r2SCAN, of the electrons alone, at long wavelengths run on Li6Zr4S11 (C2/m) finished: optical refractive index = 2.605, optical anisotropy Δn = 0.483
r2SCAN run on orthorhombic InAlSiS4 (Fdd2, no. 43) finished: volume per atom = 25.1 Å³/atom
r2SCAN+rVV10 run on CsHg2 (Imma) finished: volume per atom = 35.9 Å³/atom
rev-vdW-DF2 run on tetragonal NaMgSb (P4/nmm, no. 129) finished: computed VBM–CBM gap = 1.07 eV
at 0 K, r2SCAN run on monoclinic ordered Mg0.5Zn1.5TiO4 (Cc, no. 9) finished: largest clamped electro-optic coefficient = 58.11 pm/V, clamped (n³r)_max = 642.2 pm/V, maximum clamped n³r/ε (ε along the applied field) = 5.99 pm/V
r2SCAN run on cubic Al (Im-3m, no. 229) finished: volume per atom = 16.2 Å³/atom; vs lab value: Al (Fm-3m): volume 16.41 Å³/atom (diffraction)
HSE06 run on cubic SbTeI (F-43m, no. 216) finished: computed smallest direct gap = 1.86 eV
r2SCAN+rVV10 run on hexagonal RbLiPb2Te3 (P-6m2, no. 187) finished: lowest optical phonon frequency at Γ = 30 1/cm, frequency of the highest optical mode at the Γ point (LO–TO splitting included) = 365 1/cm
r2SCAN run on BaPbSnO3 (P21/m) finished: ρ = 6.00 g cm⁻³, energy above the convex hull of competing phases = 336 meV per atom, energy of cohesion = 4.49 eV atom⁻¹
r2SCAN run on rhombohedral NaSnP (R3m, no. 160) finished: high-frequency dielectric constant ε_∞ (r2SCAN) = 8.99
r2SCAN+rVV10 run on tetragonal Rb2HgS2 (I4/mmm, no. 139) finished: static relative permittivity = 5.3
optB86b-vdW run on tetragonal TaWN (P4/nmm, no. 129) finished: computed VBM–CBM gap = 0.00 eV
r2SCAN+rVV10 run on BiHF6 (P-1) finished: ΔE_f = -1.88 eV atom⁻¹
r2SCAN with the coupling to phonons run on TiCu2Zn (Fm-3m) finished: electronic heat capacity coefficient γ_el (r2SCAN functional) = 4.53 mJ/(mol K²)
r2SCAN+rVV10 run on monoclinic Li3NbO4 (P21/m, no. 11) finished: highest zone-centre vibrational wavenumber excluding the longitudinal-optical (LO) shift = 817 1/cm, differential Raman cross-section per unit volume of the most intense peak between 120 and 400 cm⁻¹ = 55.4 10⁻⁹ per cm and steradian, Raman efficiency summed over all non-longitudinal modes between 120 and 400 cm⁻¹ = 327.3 10⁻⁹ per cm and steradian, area of the dominant Raman band in the 120–400 cm⁻¹ window normalised to the whole-spectrum area = 5 %
r2SCAN+rVV10 run on monoclinic BiCr3Se6 (C2/m, no. 12) finished: ΔE_f = -0.70 eV atom⁻¹